Simulation summary

| Compound | Space group | Case | observed | Method | Remark | Result |
|---|---|---|---|---|---|---|
| In5N2AsSb2 | Cm | - | - | PET-MAD-S 1.6 (machine-learned potential) | without LO-TO splitting | top optical phonon 506 cm-1 |
| Ta2Mo3 | I4/mmm | cell parameters taken from W2Mo3 | - | DFT-LDA | - | density of states within about 0.2 eV of the Fermi level 0.517 states/eV per atom |
| B6N5P | Pmm2 | - | - | SevenNet-0 (machine-learned potential) | - | bulk modulus 248 GPa |
| AgTaPt2 | Pmm2 | - | - | DFT (PBEsol) | - | phonon-limited resistivity at 300 K 15.7 μΩ cm |
| Mg3PBr3 | Pm-3m | - | - | DFT (PBEsol) | - | static permittivity 16.0 |
| 8H-SiC | - | - | volume 10.34 Å³/atom (8-layer polytype, diffraction) | r2SCAN+D3(BJ)-ATM | - | volume 10.3 Å³/atom |
| TaCo2Al | Fm-3m | (001) plane strained biaxially by -2.25%, remaining dimensions unchanged | - | HSE06 hybrid DFT | without LO-TO splitting | top optical phonon 348 cm-1 |
| AgCuGa2O4 | P-6m2 | under 3 GPa pressure | - | PBEsol+U | without LO-TO splitting | top optical phonon 734 cm-1 |
| CoNiB2 | Pmn21 | - | - | PET-OMat-S (machine-learned potential) | without LO-TO splitting | top optical phonon 723 cm-1 |
| Cu2In | Cmcm | +0.5% isotropic strain within the (001) plane | - | CHGNet 0.3.0 (machine-learned potential) | - | lowest optical phonon at the zone centre (negative if imaginary) 28.02 cm⁻¹ |
| K4Na4SOSe2 | I4mm | - | - | HSE06 hybrid DFT | - | energy of formation -1.12 eV/atom |
| Zr2Sn | P63/mmc | - | - | DFT (PBEsol) | without LO-TO splitting | top optical phonon 223 cm-1 |
| Cu2CdSiS2TeSe | P1 | - | - | MACE-MPA-0 (machine-learned potential) | - | transverse speed of sound in a polycrystal 2.073 km/s; elastic Debye temperature 244.5 K |
| CuS | P63mc | +2.4% isotropic strain within the (0001) plane | - | r2SCAN meta-GGA | - | lowest optical phonon at the zone centre (negative if imaginary) 21.92 cm⁻¹ |
| Ta3Nb4 | I4/mmm | +1.5% isotropic strain within the (110) plane | - | DFT (PBEsol) | - | volume 17.7 Å³/atom |
| CsZn4BiAs2 | P4/mmm | uniaxial [001] strain of +1% | - | HSE06 hybrid DFT | - | volume 26.1 Å³/atom |
| Hg3NBr3 | Pm | - | - | PET-OMat-S (machine-learned potential) | - | volume 29.0 Å³/atom |
| Cs2YScS4 | P-3m1 | - | - | PET-OMat-S (machine-learned potential) | - | elastic constant C44 23.46 GPa; Poisson's ratio (Hill average) 0.250; longitudinal speed of sound in a polycrystal 4.435 km/s; transverse speed of sound in a polycrystal 2.560 km/s; elastic Debye temperature 279.4 K |
| Ba4ZnCuO6 | C2/m | - | - | SevenNet-l3i5 (machine-learned potential) | without LO-TO splitting | top optical phonon 492 cm-1 |
| HfTiMnNi | P4mm | - | - | r2SCAN meta-GGA | - | energy of formation -0.26 eV/atom |
| Zr2NbSb | Ama2 | - | - | SevenNet-0 (machine-learned potential) | - | bulk modulus 123 GPa |
| Ge6SSeTe4 | P3m1 | (0001) plane strained biaxially by -3%, remaining dimensions unchanged | - | r2SCAN+rVV10 | without LO-TO splitting | top optical phonon 246 cm-1 |
| In3Ga2AlP6 | C222 | - | - | PET-OMAD-S (machine-learned potential) | - | lowest optical phonon at the zone centre (negative if imaginary) 67.90 cm⁻¹; mean lattice thermal conductivity at 300 K 30.51 W/(m K); mean lattice thermal conductivity at 300 K with a single isotope of each element 30.90 W/(m K) |
| MoCo2B4 | Immm | - | - | r2SCAN+rVV10 | - | density of states within about 0.2 eV of the Fermi level 0.254 states/eV per atom |